Computed values

rock salt magnesium telluride, uniaxial [111] strain of +2% by GW (G0W0 from PBEsol) → computed minimum direct band gap 3.054 eV [experiment: unstrained MgTe (F-43m): band gap = 3.6 eV]
In2AlPAs2 in Cm, at 2 GPa by MS2 → computed minimum direct band gap 1.077 eV